Calculated properties

compound; space group; functional; result; experiment
Mn₃FeTe₄; I4̄2m, #121; r2SCAN+rVV10; volume 28.1 Å³/atom; -
Na₃Mn₂O₅; P1, #1; r2SCAN+U; net moment 0.70 μB/atom; -
LiBO2; Cmc21; AFQMC on cohesion (with the RPA's size correction); "cohesive energy by AFQMC 5.88 eV per atom; share of the cohesive energy that comes from correlation 27 %"; -
Y₃GaI₃; P3̄1m, #162; GGA-PBE; "density 4.55 g/cm³; energy above competing phases 44 meV/atom; cohesive energy 3.75 eV/atom; states at Fermi level 0.31 per eV per atom"; -
TlLaS₂; R3̄m, #166; r²SCAN; electronic permittivity by r2SCAN 6.37; -
lithium manganese oxide; Imma, #74; r2SCAN+U; density 4.26 g/cm³; LiMn2O4 (spinel, Fd-3m): density 4.2 g/cm³
VCrC₂; R3̄m, #166; r²SCAN; Young's modulus 491 GPa; -
lithium tetrafluoroborate; I4̄2m, #121; HSEsol; volume 11.0 Å³/atom; LiBF4 (P3121): volume 12.67 Å³/atom (200 K, diffraction)
TbAcFe2O6; Pmc21; r2SCAN+U; volume 12.1 Å³/atom; -
beta-molybdenum monoboride; -; r²SCAN; energy of formation -0.51 eV/atom; MoB (phase not stated): formation enthalpy -21 kcal/mol (298 K)
C15 HfFe₂; Fd3̄m, #227; r²SCAN; calculated band gap 0.00 eV; -
CsAlTe₂; I4/mcm, #140; HSE; calculated least direct gap 2.97 eV; -